Computed values

MACE-MPA-0 (machine-learned potential) predicts that In2S3 (R-3c) (+0.8% biaxial strain in the (0001) plane) has a mean atomic volume of 23 Å^3/atom. When unstrained In2S3 (R-3c) is measured, the volume is 21.83 Å³/atom (diffraction).
DFT-LDA gives CrB-type GeY a mean atomic volume of 21 Å^3/atom.
SevenNet-0 (machine-learned potential) gives ordered Mg0.5Zn0.5S0.5Se0.5 (P3m1) (at p = 3 GPa) a mean atomic volume of 22 Å^3/atom.
rev-vdW-DF2 predicts that PtS2Se2W (P3m1) has a mean atomic volume of 20 Å^3/atom.